First-principles data

[r2SCAN] IrCoSi4 in R-3m: volume = 13.9 Å³/atom
[PBEsol] PuRh3 in Pm-3m, ε_biax = +3.6% in the (111) plane: volume = 15.7 Å³/atom; vs experimental value: unstrained PuRh3 (Pm-3m): volume 16.11 Å³/atom (diffraction)